Longitudinal speed of sound, by material and method

magnesite (MgCO3)
- calculated, MACE-MPA-0 (machine-learned potential): 8.044 km/s
- calculated, r2SCAN: 8.4 km/s
- calculated, PBEsol: 8.214 km/s
- calculated, PET-OMAD-S (machine-learned potential): 8.291 km/s
- measured: 8.2 km/s (magnesite)
- measured: 8.241 km/s (calcite type, 298 K, Hill average from measured single-crystal stiffnesses, ultrasonic pulse)

4H-SiC (P63mc)
- calculated, HSE06: 12.46 km/s
- calculated, GFN1-xTB (tight binding): 11.41 km/s
- calculated, LDA: 12.21 km/s
- calculated, r2SCAN: 12.44 km/s
- calculated, PBE: 12.06 km/s
- calculated, PET-OMat-S (machine-learned potential): 12.02 km/s
- calculated, EDIP (force field): 11.56 km/s
- calculated, PBEsol: 12.09 km/s
- measured: 13.5 km/s (4H)

rock-salt NaI
- calculated, MS2: 2.81 km/s
- calculated, r2SCAN: 2.88 km/s
- calculated, LDA: 2.945 km/s
- calculated, AM05: 2.62 km/s
- calculated, revTPSS: 2.74 km/s
- calculated, PBEsol: 2.781 km/s
- calculated, SCAN: 2.84 km/s
- calculated, optB86b-vdW: 2.86 km/s
- measured: 2.72 km/s (298 K)
- measured: 2.731 km/s (NaCl structure, polycrystal, derived from elastic constants and density, VRH average)

hexagonal close-packed Ru
- calculated, optB88-vdW: 6.83 km/s
- calculated, vdW-DF3-opt2: 6.98 km/s
- calculated, MACE-MPA-0 (machine-learned potential): 7.285 km/s
- calculated, PBE: 6.925 km/s
- calculated, r2SCAN: 7.05 km/s
- calculated, rev-vdW-DF2: 6.96 km/s
- calculated, LDA: 7.205 km/s
- calculated, LAK: 6.7 km/s
- measured: 6530 m/s, or 6.53 km/s
- measured: 6728 m/s, or 6.728 km/s (polycrystal, 293 K)
- measured: 6.78 km/s (single crystal, 295 K)